Computed values

Calculations on CdAg in R-3m with r2SCAN yield a volume of 18.8 Å3/atom. In the lab, CdAg (Pm-3m) shows a volume of 18.46 Å³/atom (diffraction).
With HSE06, we obtain for AlBiO3 in C2/m (-1% biaxial strain in the (001) plane) (remark: without LO-TO splitting) a maximum zone-center phonon frequency (no LO-TO splitting) of 664 cm⁻¹.
With r2SCAN, we obtain for PtHg2Zn3 in P4/mmm an electronic density of states near the Fermi level (within about 0.2 eV) of 0.295 states/eV per atom.
With MACE-MPA-0+D3(BJ) (machine-learned potential), we obtain for the sodium lithium antimonide Na2LiSb in F-43m, no. 216 a volume of 21.6 Å3/atom.
Calculations on Li2Cu2SeTe in P-6m2, no. 187 with WC (remark: doubtful: it relaxed to a cell whose proportions differ from the given one's by over 8%) yield a volume of 17.8 Å3/atom.
Calculations on AlBP2 in P-4m2, no. 115 (+1% (001) biaxial strain) with B3LYP yield a calculated E_gap of 2.23 eV.
With r2SCAN, we obtain for the Ti-Pd-Zn-Al compound TiPdZnAl in F-43m, no. 216 an electronic density of states near the Fermi level (within about 0.2 eV) of 0.462 states/eV per atom, an average Fermi velocity of 4.325 10⁵ m/s, an unscreened plasma energy averaged over polarisation directions of 4.405 eV and a (ρλ)_avg over directions of 12.84 10⁻¹⁶ Ω m².
Calculations on K2CdBr2Cl2 in C2/m, no. 12 (-2.25% (001) biaxial strain) with PET-OMAD-S (machine-learned potential) (remark: without LO-TO splitting) yield a maximum zone-center phonon frequency (no LO-TO splitting) of 220 cm⁻¹.
With CHGNet 0.3.0 (machine-learned potential), we obtain for the zirconium nickel phosphide ZrNi2P2 in I4/mmm, no. 139 (+1% (100) biaxial strain) a strain energy of 1.279 meV/atom and an average in-plane stress (tensile positive) of 1.559 GPa.
Calculations on Ca5SeS3Te in Cm (on the lattice of Sr5SeS3Te) with HSE06 yield a calculated E_gap of 3.29 eV.
Calculations on Rb2NaInI2Cl2 in P2/m with HSE06 yield a maximum zone-centre vibrational frequency of the computational cell of 156.1 cm⁻¹.
Calculations on the sodium titanium chromium selenide Na2TiCrSe4 in P2/m, no. 10 with WC (remark: doubtful) yield an electronic density of states near the Fermi level (within about 0.2 eV) of 0.411 states/eV per atom.
With LDA, we obtain for Hg3As2I2 in C2/m, no. 12 (remark: without LO-TO splitting) a maximum zone-center phonon frequency (no LO-TO splitting) of 225 cm⁻¹.
Calculations on the vanadium molybdenum selenide VMoSe4 in P-6m2, no. 187 with rVV10 yield a largest on-site spin moment of 0.943 Bohr magnetons.
Calculations on SnC (tin carbide) in P4_2/mnm, no. 136 with PBEsol (remark: doubtful) yield a relative permittivity ε_r (electronic contribution, averaged over directions) of 9.536 and a directionally averaged long-wavelength refractive index of 3.088.
Calculations on Au2Ga2SSe3 in C2, no. 5 with r2SCAN (remark: doubtful: this method may have relaxed the cell to another structure than the given one) yield a lowest optical-branch frequency at the BZ center (negative for an imaginary mode) of 41.69 cm⁻¹.
Calculations on HBr phase III in Cmc21 with PET-MAD-S 1.6+D3(BJ) (machine-learned potential) yield a lowest optical-branch frequency at the BZ center (negative for an imaginary mode) of 39.70 cm⁻¹.
With rigid-ion Morse (force field), we obtain for Ba2ZrGeO6 in P4/mmm, no. 123 an elastic stiffness coefficient c44 of 108.9 GPa, a Voigt-Reuss-Hill Poisson ratio ν_VRH of 0.254, a longitudinal wave velocity of the polycrystalline aggregate of 7.020 km/s, a transverse wave speed c_T in a polycrystalline solid of 4.031 km/s and a Debye temperature from elastic constants of 560.2 K.
With TM, we obtain for the Ti-Ir-Pd-Al compound Ti3Ir2PdAl3 in P-62m, no. 189 an electronic density of states near the Fermi level (within about 0.2 eV) of 0.366 states/eV per atom.
Calculations on the Ba-La-In compound BaLaIn2 in P4/mmm, no. 123 with AM05 yield an electronic density of states near the Fermi level (within about 0.2 eV) of 0.725 states/eV per atom and an average Fermi velocity of 3.998 10⁵ m/s.
Calculations on Fr5CuO2Po in P4/mmm, no. 123 (uniaxial [110] strain of +1.5%, laterally clamped) with r²SCAN+rVV10 yield a strain energy of 0.874 meV/atom and a σ_uniaxial (tensile > 0) of 0.442 GPa.
Calculations on KNaNb2O6 (potassium sodium niobate) in R3m, no. 160 with r2SCAN yield a maximum zone-centre vibrational frequency of the computational cell of 924.1 cm⁻¹.
Calculations on the Zr-Sn compound Zr2Sn in P6_3/mmc, no. 194 with WC (remark: doubtful) yield an electronic density of states near the Fermi level (within about 0.2 eV) of 0.396 states/eV per atom.
Calculations on ordered Hg0.25Zn0.75Se in R3m, no. 160 with PBEsol (remark: without LO-TO splitting) yield a maximum zone-center phonon frequency (no LO-TO splitting) of 231 cm⁻¹.